Crystal, Space group, System, experiment, Theory, Remark, Result
AlGaNP, "Pm, no. 6", 1/1 superlattice, -, r2SCAN+D3(BJ), -, theoretical band gap 0.00 eV
HfTe₂ (hafnium ditelluride), -, "two-dimensional crystal, untwisted bilayer, Te over a subsurface Te site of the other layer", -, PBE+D3(BJ), -, cell parameter a 3.889 angstrom; mean nearest-neighbour distance 2.874 angstrom; out-of-plane distance between the outermost atoms 10.21 angstrom; spacing d between monolayer centers in the bilayer 6.617 angstrom
ordered InSe₀.₅S₀.₅, -, "two-dimensional crystal, bilayer, parallel stacking, S above a hollow site", -, HSE06@PBE, -, theoretical band gap 1.82 eV
KNaAu2, P4/mmm, -, -, DFT-PBE, -, V/N 26.9 A^3/atom
ScVAlAs, "Pmn2₁, no. 31", -, -, DFT-PBEsol, -, formation enthalpy -0.48 eV atom⁻¹
ordered In₀.₅Ga₀.₅Sb, "P4̄m2, no. 115", 3/3 superlattice, -, DFT-PBE, -, V/N 33.2 A^3/atom
ordered CsI₀.₅Br₀.₅, "Pmma, no. 51", 2/2 superlattice, -, PET-OMat-S (machine-learned potential), -, B0 11 GPa
Ni₂InSb, "Pmn2₁, no. 31", -, -, DFT (LDA), doubtful: it relaxed to a cell whose proportions differ from the given one's by over 8%, V/N 15.7 A^3/atom
CrB-type nickel monoboride, -, -, volume 8.02 Å³/atom (diffraction), DFT-PBEsol, -, V/N 7.8 A^3/atom
Zn2SeTe, Pmn21, -, -, WC, doubtful: it includes the strain energy of another functional's geometry, formation enthalpy -0.50 eV atom⁻¹
BiAsSe₂Te, -, "two-dimensional crystal, 2L, θ = 180°, Te atop Bi", -, PET-OMat-S+D3(BJ) (machine-learned potential), -, interlayer binding energy of the bilayer 0.371 J m⁻²
NbNBr, -, two-dimensional crystal, -, PBE+D3(BJ), doubtful, work function φ 4.80 eV
Ti2NbVSi3Pd, Pmmm, 2 + 2 superlattice, -, optB86b-vdW, -, theoretical band gap 0.00 eV
InGaSeS, "P2₁, no. 4", 2/2 superlattice, -, DFT-PBEsol, -, V/N 22.3 A^3/atom
CoBr₂ (cobalt(II) bromide), -, "two-dimensional crystal, untwisted bilayer, Br over a subsurface Br site of the other layer", -, LDA (VWN), -, largest local magnetic moment (spin contribution) 2.405 μ_B
GaTe (gallium telluride), -, "two-dimensional crystal, double layer, interlayer rotation 180°, Te–Te eclipsed across the interface", -, HSE06@PBE, -, ionisation energy 5.34 eV
Ge₂Sb₂S₅, -, "two-dimensional crystal, double layer, interlayer rotation 180°, S–S eclipsed across the interface", -, r2SCAN+rVV10, -, interlayer binding energy of the bilayer 0.178 J m⁻²
ordered In₀.₅Ga₀.₅S, -, "two-dimensional crystal, parallel bilayer, S-on-S stacking", -, PBE+D3(BJ), doubtful, conduction band minimum below the vacuum level 4.87 eV
NbW, "P4/nmm, no. 129", 4/4 superlattice, -, r2SCAN+D3(BJ)-ATM, -, V/N 16.7 A^3/atom
FeCoSb₂PS, "Pm, no. 6", 1/1 superlattice, -, RPBE, -, magnetic moment 0.13 μ_B/atom
LaScO₃ (lanthanum scandate), "P6₃/mmc, no. 194", -, LaScO3 (Pnma): band gap 6.0 eV (onset of optical conductivity), DFT-HSE06, -, theoretical band gap 4.91 eV
BiSbTe₃, -, "two-dimensional crystal, untwisted bilayer, Te over a subsurface Te site of the other layer", -, DFT (LDA), doubtful, ionisation energy 5.12 eV
WMoSe2S2, P-6m2, 2 + 2 superlattice, -, GFN1-xTB (tight binding), -, elastic stiffness c33 78.31 GPa; elastic stiffness c44 9.31 GPa; highest Gamma-point phonon wavenumber of the calculated cell 436.2 cm^-1; ν (Hill average) 0.267
B₄AsPSb₂, "R3m, no. 160", 2/2 superlattice, -, PET-OMAD-S (machine-learned potential), -, formation enthalpy 0.17 eV atom⁻¹
full-Heusler VCo₂Sn, -, -, -, DFT-PBEsol, doubtful, formation enthalpy -0.12 eV atom⁻¹
BaSrHfZrO₆, "P4/mmm, no. 123", 2/2 superlattice, -, DFT-PBEsol, -, V/N 14.3 A^3/atom
HfZrSSeTe2, P3m1, 2 + 2 superlattice, -, PBE+D3(BJ), -, formation enthalpy -1.17 eV atom⁻¹
Sn2Ge2SSeTe2, Pm, 2 + 2 superlattice, -, r2SCAN+rVV10, doubtful, effective mass of electrons 0.38 mₑ
FePt₂Ni, "Pmmm, no. 47", -, -, DFT-PBEsol, -, V/N 13.1 A^3/atom
Mg4S2TeSe, R3m, 1 + 1 superlattice, -, MS2, -, hole eff. mass (directional harmonic avg.) 0.503 mₑ
GeZrO₄, "Pc, no. 7", -, GeZrO4 (I41/a): volume 10.41 Å³/atom (diffraction), DFT-PBE, -, V/N 10.8 A^3/atom
GaAlAs2, P3m1, -, -, GFN1-xTB (tight binding), -, V/N 22.8 A^3/atom